Relaxed structures from a DFT study of Ce on Mg's site in MgAl2O4 (Fd-3m)

They can include metastable forms and reference structures, such as a clean host or a free molecule. Learned potentials proposed many of the starting structures, and made any amorphous part.

A periodic cell (Al24CeMg11O48, charge -2, net moment 2 μB), relaxed in HSE06 with forces of up to 0.13 eV/Å left:
84
Lattice="-8.0847 -4.0424 4.0424 -4.0424 4.0424 8.0847 -4.0424 8.0847 -4.0424" pbc="T T T"
Al -4.078 6.008 -1.994
Al -6.135 8.043 -1.989
O -6 6.125 -1.879
O -9.855 3.801 -0.257
O -4.184 6.125 -0.067
O -5.998 7.939 -0.066
Al -2.077 2.045 -0.032
Al -8.025 4 -0.035
Al -6.077 6.043 0.015
O -3.953 1.907 0.118
O -6.162 4.132 0.115
O -7.973 5.928 0.124
Mg -7.043 1.01 1.004
Ce -11.116 5.04 1.002
Mg -7.086 9.107 0.995
O -3.962 0.099 1.923
O -10.233 1.933 1.889
O -2.135 1.892 1.909
O -7.962 4.145 1.899
O -6.166 5.938 1.921
Al -10.113 0.021 2.01
Al -4.047 2.016 2.026
Al -6.062 4.027 2.026
O -8.217 -0.06 2.085
O -5.948 2.13 2.137
O -4.158 3.922 2.131
Al -8.032 6.083 2.052
Al -10.068 8.151 2.054
O -9.869 6.309 2.248
O -8.148 8.015 2.156
O -12.379 3.798 2.266
Mg -9.094 3.032 3.026
Mg -5.055 7.072 3.03
Mg -5.077 -1.033 3.054
O -8.318 -1.767 3.805
O -10.04 -0.061 3.906
O -4.153 2.133 3.922
O -5.945 3.929 3.924
Al -8.112 0.067 4.012
Al -6.055 2.03 4.046
Al -4.04 4.037 4.025
O -8.151 6.195 3.969
O -9.964 8.015 3.972
Al -8.072 8.096 4.048
Al -12.156 4 4.097
O -11.998 5.931 4.134
Al -10.067 6.085 4.085
O -6.167 8.196 4.145
O -6.175 0.131 4.167
O -7.966 1.933 4.16
O -10.223 4.147 4.153
O -7.961 9.99 4.16
Mg -11.125 9.108 5.033
Mg -11.12 1.01 5.081
Mg -7.07 5.028 5.052
O -3.913 4.15 5.907
O -7.958 0.124 5.95
O -6.159 1.939 5.966
O -12.007 4.136 5.957
O -10.202 5.94 5.95
Al -12.108 6.046 6.041
O -7.976 8.194 5.953
Al -8.078 2.031 6.069
Al -10.096 4.031 6.058
O -14.001 6.127 6.118
O -5.994 6.203 6.13
O -12.187 7.942 6.119
O -9.988 2.133 6.174
O -8.199 3.931 6.179
Mg -9.085 -1.016 7.06
Mg -5.024 3.077 7.098
Mg -9.089 7.067 7.067
O -12.187 6.125 7.935
O -8.203 2.135 7.969
O -9.993 3.925 7.963
Al -14.115 6.012 8.043
Al -10.102 2.021 8.075
Al -8.099 4.036 8.087
O -10.208 0.106 8.164
O -12.01 1.91 8.168
O -6.214 4.148 8.214
Al -10.072 -0.037 10.034
O -10.218 1.895 9.978
Al -12.156 2.045 10.046

A periodic cell (Al24CeMg11O48, charge +2), relaxed in DD-RSH-CAM with forces of up to 0.24 eV/Å left:
84
Lattice="-8.0847 -4.0424 4.0424 -4.0424 4.0424 8.0847 -4.0424 8.0847 -4.0424" pbc="T T T"
Al -4.065 5.985 -1.999
O -5.965 6.165 -1.897
O -9.927 3.865 -0.182
O -4.164 6.165 -0.106
O -5.964 7.956 -0.104
Al -2.1 2.043 -0.026
Al -8.003 4.014 -0.024
Al -6.065 6.055 0.004
O -3.942 1.902 0.114
O -6.161 4.152 0.118
O -8 5.933 0.124
Mg -7.059 1.008 1.002
Ce -11.118 5.049 1.008
Mg -7.077 9.096 1.005
O -3.937 0.123 1.894
O -10.232 1.94 1.89
O -2.104 1.895 1.892
O -7.997 4.164 1.894
O -6.162 5.94 1.905
Al -2.098 -0.022 2.04
Al -4.049 2.027 2.022
Al -6.053 4.031 2.027
Al -8.005 6.08 2.044
O -8.208 -0.099 2.119
O -5.954 2.132 2.139
O -4.152 3.917 2.133
O -8.187 7.982 2.144
O -12.304 3.866 2.195
O -9.93 6.235 2.192
Mg -5.034 -0.993 3.008
Mg -5.047 7.068 3.029
Mg -9.072 3.012 3.051
O -8.258 -1.844 3.864
O -10.003 -0.099 3.914
O -4.156 2.132 3.927
O -5.945 3.928 3.927
O -8.188 6.181 3.935
O -9.978 7.982 3.936
Al -8.104 0.076 4.018
Al -6.056 2.025 4.033
Al -4.049 4.037 4.031
Al -8.08 8.085 4.042
Al -12.147 4.014 4.119
O -10.228 4.164 4.126
O -11.998 5.933 4.122
Al -10.079 6.081 4.118
O -6.185 0.08 4.164
O -7.959 1.914 4.163
O -6.178 8.185 4.154
O -7.958 10.025 4.165
Mg -11.117 9.096 5.046
Mg -11.121 1.008 5.063
Mg -7.072 5.045 5.05
O -7.958 0.079 5.936
O -6.184 1.913 5.938
O -7.969 8.186 5.945
O -12.005 4.152 5.96
O -3.916 4.166 5.976
O -10.217 5.94 5.961
Al -6.042 0.073 6.081
Al -8.089 2.025 6.066
Al -10.095 4.031 6.069
Al -12.118 6.055 6.058
Al -6.065 8.087 6.057
O -9.983 2.132 6.168
O -8.195 3.928 6.177
O -14.019 6.165 6.158
O -5.957 6.184 6.165
O -12.227 7.956 6.158
Mg -5.074 3.015 7.049
Mg -9.115 -0.993 7.088
Mg -9.093 7.068 7.075
O -8.195 2.132 7.967
O -9.989 3.917 7.971
O -12.228 6.165 7.959
Al -10.1 2.027 8.073
Al -8.091 4.037 8.073
Al -14.121 5.985 8.057
O -10.228 0.123 8.184
O -12.008 1.902 8.18
O -6.146 4.166 8.206
Al -10.083 -0.022 10.023
O -10.23 1.895 10.019
Al -12.148 2.043 10.022

A periodic cell (Al24CeMg11O48, charge +1, net moment 1 μB), relaxed in DD-RSH-CAM with forces of up to 0.16 eV/Å left:
84
Lattice="-8.0847 -4.0424 4.0424 -4.0424 4.0424 8.0847 -4.0424 8.0847 -4.0424" pbc="T T T"
Al -4.079 6.003 -1.989
O -5.996 6.142 -1.882
O -9.875 3.811 -0.236
O -4.185 6.139 -0.077
O -5.993 7.941 -0.08
Al -2.084 2.057 -0.035
Al -8.019 3.999 -0.034
Al -6.081 6.047 0.013
O -3.939 1.908 0.111
O -6.172 4.14 0.124
O -8.004 5.925 0.13
Mg -7.047 1.007 0.994
Ce -11.117 5.037 1.005
Mg -7.08 9.098 1.003
O -3.937 0.12 1.897
O -10.234 1.947 1.888
O -2.117 1.899 1.897
O -7.993 4.154 1.902
O -6.173 5.934 1.918
Al -10.113 0.022 2.009
Al -4.043 2.027 2.023
Al -6.065 4.029 2.031
O -8.216 -0.07 2.096
Al -2.086 -0.033 2.052
O -5.949 2.129 2.14
O -4.158 3.918 2.143
Al -8.022 6.088 2.056
Al -10.072 8.146 2.051
O -12.358 3.813 2.245
O -9.881 6.291 2.241
O -8.165 8.008 2.157
Mg -5.035 -1.002 3.017
Mg -9.077 3.009 3.044
Mg -5.054 7.075 3.029
O -8.305 -1.79 3.819
O -10.027 -0.069 3.906
O -4.157 2.133 3.927
O -5.949 3.921 3.931
Al -8.113 0.064 4.01
Al -6.056 2.016 4.036
Al -4.05 4.038 4.041
O -8.164 6.197 3.958
O -9.964 8.009 3.958
Al -8.075 8.102 4.048
Al -12.156 4 4.101
O -10.22 4.154 4.129
O -11.992 5.925 4.119
Al -10.066 6.088 4.099
O -6.175 8.203 4.149
O -6.181 0.089 4.163
O -7.96 1.911 4.163
O -7.957 10.033 4.165
Mg -11.119 9.098 5.042
Mg -11.129 1.008 5.074
Mg -7.072 5.043 5.051
O -7.96 0.09 5.942
O -6.18 1.912 5.942
O -11.998 4.139 5.949
O -10.203 5.933 5.948
O -7.973 8.203 5.947
O -3.92 4.166 5.966
Al -12.109 6.047 6.041
Al -8.087 2.016 6.067
Al -10.092 4.028 6.056
O -14.003 6.141 6.126
O -5.98 6.203 6.143
O -12.202 7.941 6.129
O -9.983 2.129 6.174
O -8.191 3.921 6.174
Mg -9.106 -1.002 7.087
Mg -5.068 3.022 7.055
Mg -9.094 7.075 7.067
O -12.198 6.138 7.937
O -8.195 2.133 7.966
O -9.98 3.918 7.964
Al -14.11 6.002 8.043
Al -10.1 2.027 8.08
Al -8.082 4.038 8.072
O -10.225 0.12 8.186
O -12.011 1.907 8.184
O -6.158 4.166 8.203
Al -10.07 -0.034 10.036
O -10.225 1.899 10.008
Al -12.157 2.056 10.04

A periodic cell (Al24CeMg11O48, net moment 2 μB), relaxed in DD-RSH-CAM with forces of up to 0.14 eV/Å left:
84
Lattice="-8.0847 -4.0424 4.0424 -4.0424 4.0424 8.0847 -4.0424 8.0847 -4.0424" pbc="T T T"
Al -4.075 6.011 -1.992
O -5.993 6.14 -1.881
O -9.864 3.813 -0.239
O -4.183 6.138 -0.073
O -5.992 7.942 -0.073
Al -2.087 2.054 -0.034
Al -8.017 4.003 -0.033
Al -6.075 6.048 0.014
O -3.945 1.906 0.109
O -6.166 4.138 0.125
O -7.979 5.927 0.132
Mg -7.044 1.006 0.998
Ce -11.119 5.055 1.004
Mg -7.083 9.106 1.001
O -3.949 0.112 1.903
O -10.232 1.929 1.891
O -2.145 1.899 1.898
O -7.974 4.153 1.904
O -6.17 5.934 1.924
Al -10.112 0.018 2.011
Al -4.051 2.022 2.024
Al -6.063 4.029 2.031
Al -10.072 8.141 2.049
O -8.217 -0.07 2.091
Al -2.093 -0.032 2.055
O -5.95 2.132 2.138
O -4.163 3.92 2.14
Al -8.022 6.088 2.058
O -9.868 6.285 2.248
O -8.159 8.009 2.158
O -12.367 3.813 2.253
Mg -5.052 -1.019 3.031
Mg -9.088 3.019 3.035
Mg -5.053 7.076 3.03
O -8.321 -1.793 3.807
O -10.033 -0.069 3.905
O -4.161 2.135 3.925
O -5.949 3.922 3.928
Al -8.113 0.057 4.011
Al -6.058 2.021 4.038
Al -4.046 4.035 4.035
O -8.155 6.198 3.966
O -9.963 8.008 3.961
Al -8.074 8.101 4.047
Al -12.156 4.004 4.102
O -10.219 4.152 4.147
O -11.99 5.928 4.143
Al -10.064 6.087 4.097
O -6.182 0.111 4.162
O -7.966 1.915 4.157
O -6.172 8.204 4.151
O -7.957 10.013 4.164
Mg -11.121 9.104 5.038
Mg -11.126 1.007 5.078
Mg -7.071 5.036 5.051
O -7.96 0.111 5.941
O -6.175 1.917 5.947
O -3.919 4.162 5.942
O -7.972 8.204 5.95
O -11.998 4.138 5.954
O -10.198 5.934 5.95
Al -12.107 6.048 6.047
Al -8.084 2.021 6.065
Al -10.092 4.028 6.058
O -14.003 6.142 6.131
O -5.987 6.202 6.136
O -12.195 7.942 6.131
O -9.985 2.132 6.173
O -8.195 3.922 6.174
Mg -9.092 -1.019 7.071
Mg -5.055 3.033 7.067
Mg -9.093 7.075 7.067
O -12.193 6.136 7.939
O -8.198 2.135 7.961
O -9.983 3.919 7.959
Al -14.112 6.011 8.048
Al -10.099 2.022 8.072
Al -8.089 4.035 8.076
O -10.219 0.112 8.176
O -12.014 1.906 8.179
O -6.181 4.162 8.203
Al -10.067 -0.031 10.033
O -10.225 1.899 9.979
Al -12.157 2.053 10.039

A periodic cell (Al24CeMg11O48, charge -1, net moment 3 μB), relaxed in DD-RSH-CAM with forces of up to 0.13 eV/Å left:
84
Lattice="-8.0847 -4.0424 4.0424 -4.0424 4.0424 8.0847 -4.0424 8.0847 -4.0424" pbc="T T T"
Al -4.092 5.998 -1.978
O -6.019 6.117 -1.869
O -4.348 7.819 -1.733
Al -8.008 3.99 -0.051
O -4.198 6.116 -0.054
Al -2.042 2.044 -0.014
Al -6.093 6.043 0.022
O -6.029 7.923 -0.048
O -3.941 1.92 0.119
O -6.166 4.135 0.117
O -7.997 5.912 0.126
Mg -7.041 1.01 1.005
Ce -11.103 4.833 1.022
Mg -7.102 9.111 0.999
O -3.97 0.117 1.923
O -10.232 1.943 1.89
O -2.139 1.892 1.909
O -7.959 4.14 1.896
O -6.189 5.935 1.921
Al -10.099 0.02 2.022
Al -4.05 2.029 2.022
Al -6.07 4.036 2.029
Al -8.064 6.084 2.043
O -8.212 -0.06 2.094
Al -2.116 -0.045 2.064
O -5.947 2.143 2.137
O -4.163 3.93 2.139
O -9.904 6.343 2.22
O -8.155 8.018 2.165
Mg -9.087 3.038 3.035
Mg -5.062 7.069 3.03
Mg -5.073 -1.021 3.052
O -8.274 -1.744 3.848
O -10.027 -0.06 3.91
O -4.158 2.148 3.915
O -5.947 3.938 3.922
Al -8.094 0.06 4.027
Al -6.052 2.041 4.046
Al -4.041 4.05 4.025
O -8.169 6.189 3.951
O -9.958 8.018 3.967
Al -8.079 8.102 4.044
Al -12.172 3.989 4.112
O -11.998 5.912 4.125
Al -10.079 6.082 4.059
O -6.168 0.15 4.165
O -7.959 1.933 4.161
O -10.226 4.139 4.163
O -6.173 8.198 4.157
O -7.949 10.021 4.175
Mg -11.126 9.11 5.02
Mg -11.116 1.009 5.082
Mg -7.067 5.048 5.055
O -3.906 4.152 5.885
O -10.201 5.935 5.934
O -7.958 0.151 5.954
O -6.161 1.946 5.96
O -12.005 4.134 5.954
Al -12.102 6.044 6.028
O -7.965 8.199 5.95
Al -6.033 0.069 6.088
Al -8.076 2.04 6.069
Al -10.094 4.036 6.052
O -13.993 6.12 6.105
O -12.172 7.925 6.095
O -9.985 2.145 6.174
O -8.2 3.937 6.176
O -5.965 6.194 6.155
Mg -9.071 -1.019 7.05
Mg -5.028 3.098 7.094
Mg -9.092 7.069 7.061
O -13.853 7.817 7.773
O -12.176 6.118 7.924
O -8.208 2.149 7.965
O -9.984 3.93 7.959
Al -14.1 5.996 8.031
Al -10.101 2.029 8.072
Al -8.099 4.05 8.082
O -10.2 0.119 8.152
O -12.003 1.922 8.181
O -6.238 4.152 8.217
Al -10.058 -0.043 10.005
O -10.213 1.892 9.984
Al -12.134 2.045 10.079

A periodic cell (Al24CeMg11O48, charge -2), relaxed in DD-RSH-CAM with forces of up to 0.13 eV/Å left:
84
Lattice="-8.0847 -4.0424 4.0424 -4.0424 4.0424 8.0847 -4.0424 8.0847 -4.0424" pbc="T T T"
Al -4.073 6.006 -1.995
O -5.995 6.135 -1.875
O -9.849 3.807 -0.259
O -4.187 6.134 -0.071
O -5.996 7.94 -0.068
Al -2.08 2.046 -0.031
Al -8.02 4.002 -0.034
Al -6.079 6.047 0.014
O -3.95 1.907 0.12
O -6.165 4.141 0.117
O -7.98 5.93 0.125
Mg -7.048 1.009 1.005
Ce -11.117 5.032 1.003
Mg -7.088 9.107 1.002
O -3.954 0.111 1.912
O -10.233 1.896 1.888
O -2.146 1.898 1.907
O -7.954 4.152 1.894
O -6.167 5.939 1.915
Al -4.049 2.021 2.025
Al -6.061 4.03 2.025
O -8.22 -0.073 2.089
Al -2.092 -0.034 2.054
O -5.946 2.135 2.135
O -4.161 3.924 2.135
Al -8.027 6.083 2.052
O -8.157 8.004 2.16
O -12.383 3.806 2.273
O -9.868 6.304 2.254
Mg -5.06 -1.015 3.034
Mg -9.117 3.043 3.005
Mg -5.052 7.069 3.031
O -8.318 -1.773 3.806
O -10.033 -0.072 3.902
O -4.157 2.136 3.918
O -5.942 3.927 3.919
Al -8.114 0.068 4.008
Al -6.058 2.029 4.041
Al -4.04 4.036 4.03
O -8.158 6.195 3.964
O -9.963 8.004 3.965
Al -12.156 4.003 4.103
O -11.997 5.93 4.143
Al -10.07 6.083 4.095
Al -8.072 8.096 4.051
O -6.171 8.189 4.145
O -6.179 0.123 4.164
O -7.969 1.931 4.153
O -10.229 4.152 4.169
O -7.957 9.978 4.165
Mg -11.12 9.107 5.034
Mg -11.118 1.01 5.074
Mg -7.069 5.027 5.053
O -7.957 0.123 5.944
O -3.904 4.157 5.912
O -6.165 1.932 5.956
O -12.005 4.141 5.958
O -10.207 5.939 5.955
Al -12.109 6.047 6.044
Al -6.074 8.097 6.049
O -7.978 8.188 5.951
Al -6.027 0.067 6.095
Al -8.081 2.029 6.065
Al -10.097 4.03 6.062
O -13.998 6.134 6.127
O -5.987 6.202 6.136
O -12.19 7.94 6.127
O -9.987 2.134 6.177
O -8.203 3.927 6.18
Mg -9.088 -1.016 7.062
Mg -5.021 3.07 7.101
Mg -9.092 7.069 7.071
O -12.192 6.133 7.935
O -8.204 2.136 7.965
O -9.987 3.924 7.962
Al -14.116 6.006 8.049
Al -10.097 2.021 8.073
Al -8.093 4.036 8.082
O -10.21 0.111 8.169
O -12.003 1.907 8.172
O -6.209 4.158 8.216
Al -10.068 -0.034 10.032
O -10.216 1.897 9.977
Al -12.153 2.047 10.042

A periodic cell (Al24CeMg11O48, charge -2, net moment 2 μB), relaxed in DD-RSH-CAM with forces of up to 0.25 eV/Å left:
84
Lattice="-8.0847 -4.0424 4.0424 -4.0424 4.0424 8.0847 -4.0424 8.0847 -4.0424" pbc="T T T"
Al -4.09 5.996 -1.98
O -6.018 6.116 -1.868
O -4.347 7.816 -1.733
Al -8.005 3.989 -0.051
O -4.199 6.118 -0.054
O -6.023 7.923 -0.051
Al -2.042 2.039 -0.011
Al -6.092 6.041 0.021
O -3.943 1.92 0.121
O -6.166 4.134 0.12
O -7.995 5.913 0.129
Mg -7.041 1.008 1.009
Ce -11.102 4.836 1.03
Mg -7.103 9.114 0.992
O -3.978 0.117 1.923
O -10.231 1.944 1.89
O -2.144 1.886 1.907
O -7.968 4.142 1.895
O -6.192 5.934 1.921
Al -10.096 0.021 2.026
Al -4.056 2.027 2.02
Al -6.074 4.034 2.029
Al -8.063 6.09 2.045
O -8.212 -0.061 2.097
Al -2.12 -0.047 2.062
O -5.952 2.147 2.138
O -4.167 3.933 2.134
O -9.903 6.351 2.219
O -8.149 8.02 2.166
Mg -9.083 3.028 3.038
Mg -5.059 7.066 3.028
Mg -5.082 -1.024 3.055
O -8.268 -1.739 3.855
O -10.025 -0.062 3.91
O -4.161 2.149 3.908
O -5.95 3.94 3.919
Al -8.093 0.067 4.029
Al -6.052 2.043 4.05
Al -4.04 4.048 4.015
O -8.169 6.193 3.955
O -9.956 8.019 3.973
Al -8.076 8.104 4.046
Al -12.173 3.99 4.113
O -11.994 5.914 4.127
Al -10.078 6.09 4.06
O -6.167 0.157 4.172
O -7.956 1.939 4.166
O -10.227 4.142 4.154
O -6.169 8.193 4.16
O -7.947 10.009 4.175
Mg -11.131 9.114 5.02
Mg -11.113 1.009 5.081
Mg -7.065 5.049 5.057
O -3.903 4.143 5.867
O -10.201 5.934 5.93
O -7.951 0.156 5.956
O -6.157 1.956 5.965
Al -10.093 4.034 6.049
O -12.002 4.133 5.954
Al -12.1 6.04 6.03
O -7.963 8.194 5.954
Al -6.028 0.081 6.094
Al -8.072 2.043 6.07
O -13.989 6.116 6.104
O -12.174 7.922 6.099
O -9.984 2.147 6.171
O -8.203 3.94 6.172
O -5.963 6.193 6.16
Mg -9.069 -1.022 7.04
Mg -5.016 3.114 7.107
Mg -9.094 7.066 7.063
O -13.852 7.814 7.772
O -12.177 6.117 7.923
O -8.215 2.148 7.961
O -9.989 3.933 7.955
Al -14.101 5.994 8.032
O -10.199 0.117 8.142
Al -10.103 2.027 8.068
Al -8.108 4.048 8.082
O -12.002 1.921 8.179
O -6.256 4.143 8.22
Al -10.061 -0.047 9.999
O -10.216 1.885 9.98
Al -12.134 2.039 10.081
